DFT results

compound  symmetry  case  functional  remark  result  experiment
Ca3MgPAsI2  Pm  -  LDA  -  formation energy per atom -1.45 eV per atom  -
2H beta-GaSe  -  [1-100] axis strained uniaxially by -0.75%  r2SCAN+D3(BJ)  -  mean strain normal to the load axis 0.165 %  -
Pb3GeSi6  #160  -  HISS  -  computed band gap 0.00 eV  -
NaCuGaBO4  #82  -  MACE-MPA-0 (machine-learned potential)  -  wavenumber of the lowest-lying optical phonon at the Brillouin zone centre (negative if imaginary) 69.58 cm⁻¹  -
ordered WNi3Mg0.5Zn1.5  #107  -  MACE-MPA-0 (machine-learned potential)  -  compression modulus 152 GPa  -
SrCu3Zn2  #191  fixed SrRh3Zn2 cell  r2SCAN  -  ρλ along the c-axis 7.260 10⁻¹⁶ Ω m²  -
ordered InSbSe0.5S0.5Te2  #10  -  rev-vdW-DF2  doubtful: it includes the strain energy of another functional's geometry  formation energy per atom -0.25 eV per atom  -
ordered ZnSe0.5Te0.5  #123  -  PET-OMat-S (machine-learned potential)  -  mean atomic volume 21.9 Å3/atom  -
CaInSnH  #156  -  HSE06  -  computed band gap 0.52 eV  -
ordered AlP0.5As0.5  #166  -  PBEsol  -  computed band gap 0.32 eV  -
V6Pd2CuAu  #38  [001] axis strained uniaxially by -2%  SevenNet-0 (machine-learned potential)  -  wavenumber of the lowest-lying optical phonon at the Brillouin zone centre (negative if imaginary) 33.36 cm⁻¹  -
Pt4Au  C2/m  -  optB88-vdW  -  mean atomic volume 16.2 Å3/atom  -
Li2TiI6  R-3  -  LDA  -  hole effective mass (harmonic mean over directions) 0.394 m_0; G_Hill 13.46 GPa; Hill Young's modulus EH 33.61 GPa; C11 46.13 GPa; C12 13.64 GPa  -
SrCO3  #160  -  LDA  -  average electron effective mass 0.79 m_0  -
NbTaSi2C4  P3m1  -2.4% uniaxial strain along [11-20]  r2SCAN  -  mean atomic volume 12.2 Å3/atom  -
K2GeClBr3  #71  fixed Rb2GeClBr3 cell  rev-vdW-DF2  -  computed band gap 1.38 eV  -
ZrV2B6  P6/mmm  -  PBEsol  -  ρ(300 K) 10.3 micro-ohm cm  -
Ca2AgAuO4  #12  -  PBEsol  -  computed band gap 1.07 eV  -
ordered Sn0.4Ge0.6S0.4Se0.6  #160  at 2 GPa  MS0  doubtful: the gap is so narrow that the bands may be crossed or inverted  computed smallest valence-to-conduction band gap at the same k-point 0.321 eV  -
Sc3Ti3Ru2Al4  #139  strained +2.25% in shear between [100] and [001]  PBEsol  -  density of states within about 0.4 eV of the Fermi energy 0.784 states/eV per atom; strain energy 2.096 meV per atom; τ 1.836 GPa  -
ordered Ga0.5Al0.5P0.5As0.5  #160  [0001] axis strained uniaxially by -3%  SCAN0  -  mean atomic volume 20.8 Å3/atom  -
rhombohedral LaAlO3  #167  -  HSE06  -  computed band gap 5.33 eV  band gap 5.6 eV (single crystal, optical measurement)
Zr2LiAu  #123  -  MS-PBEl  -  density of states within about 0.2 eV of the Fermi energy 1.044 states/eV per atom; mean Fermi velocity ⟨vF⟩ 3.763 10⁵ m/s  -
ordered Mg0.5Cd0.5ZnZr  #74  -  AM05  doubtful: it includes the strain energy of another functional's geometry  enthalpy of mixing ΔH_mix from the P4/nmm end members MgZrZn and CdZrZn -24.20 meV per atom  -